Simulation summary

Q: What does HSE06 hybrid DFT give for monoclinic Gd2O3 (C2/m, No. 12)?
A: The calculated band gap is 5.31 eV.
Measurements on Gd2O3 (Ia-3) find a band gap of 5.4 eV (at an unstated temperature).